DFT results

* lutetium yttrium chloride LuYCl₆ [R3̄, no. 148]: r2SCAN0 net magnetic moment 0.00 μB per atom
* Br6 Ge1 K2 [Fm3̄m, no. 225]: HSE06+D3 formation energy -1.21 eV per atom
* RhIrSi [Pnma]: DFT-r2SCAN volume 13.4 Å³ per atom
* LiAgO [Cmme]: DFT-r2SCAN volume 12.2 Å³ per atom
* iron oxide FeO₂ [R3, no. 146]: DFT-r2SCAN formation energy -1.33 eV per atom
* Ba1 Ge1 Hg1 Se4 [Ama2, no. 40]: r2SCAN+rVV10 density 5.77 g/cm³, energy above competing phases -9 meV/atom, cohesive energy 3.50 eV/atom [observed: density = 5.812 g/cm³ (orthorhombic, 153 K, calculated from lattice parameters, X-ray)]
* CeMg₈Al intermetallic [C2/m, no. 12]: DFT-PBE formation energy -0.03 eV per atom
* Na₃Mn₂Sn₂ intermetallic [P6/mmm, no. 191]: DFT-r2SCAN formation energy 0.32 eV per atom
* Cr2AlC MAX phase [P63/mmc]: DFT-r2SCAN bulk modulus 167 GPa [observed: bulk modulus = 165 GPa (powder, synchrotron X-ray diffraction in diamond-anvil cell)]
* zircon-type HfSiO₄: r2SCAN, of the electrons alone refractive index 1.924, birefringence 0.054
* magnesium nickel oxide MgNiO₃ [P6₃22, no. 182]: r2SCAN+U net magnetic moment 0.00 μB per atom
* Cd5(BO3)3F [Cm]: r2SCANh formation energy -1.99 eV per atom
* Li4SiS4 [P42/nmc]: DFT-r2SCAN density 1.76 g/cm³, energy above competing phases -36 meV/atom, cohesive energy 3.88 eV/atom [observed: Li4SiS4 (orthorhombic, Pnma): density = 1.864 g/cm³ (calculated from X-ray cell)]
* rubidium nickel oxide RbNi₃O₄ [P4/mmm, no. 123]: r2SCAN+rVV10 volume 15.3 Å³ per atom
* yttrium iridium phosphide Y₂Ir₅P₂ [R3̄m, no. 166]: DFT-r2SCAN bulk modulus 215 GPa
* lutetium copper ruthenium oxide Lu₂CuRuO₆ [P2₁/c, no. 14]: DFT-r2SCAN largest atomic moment 1.06 μB, magnetisation 0.00 T, lead of parallel spins over the best other order -46 meV per magnetic atom